DFT results

compound	space group	system	functional	remark	result	experiment
B1 MgTe	-	-	SCAN	-	volume per atom 26 Å3/atom	MgTe (P63mc): volume = 32.42 Å³/atom (diffraction)
Hf2 Se4 Te2 Ti1	No. 12	two-dimensional crystal, thickness 1 layer	HISS	doubtful	computed E<sub>g</sub> 0.3 eV	-
Th3Sb4	I-43d	neutral H interstitial, 28-atom cell, Sb-rich	OFR2	doubtful	defect formation enthalpy ΔH<sub>f</sub> 0.6 eV	-
NiO	R-3m	Mn substituting for Ni, 1 in 14	DD-RSH-CAM	-	computed maximum gap around the Fermi energy 3.512 eV; computed ε(lowest unoccupied) − ε(highest occupied) 3.512 eV; cell spin magnetic moment 3 Bohr magnetons; max. atomic spin moment m<sub>s</sub> 4.399 Bohr magnetons	undoped NiO (R-3m): band gap = 3.5 eV (4 K, optical reflectivity)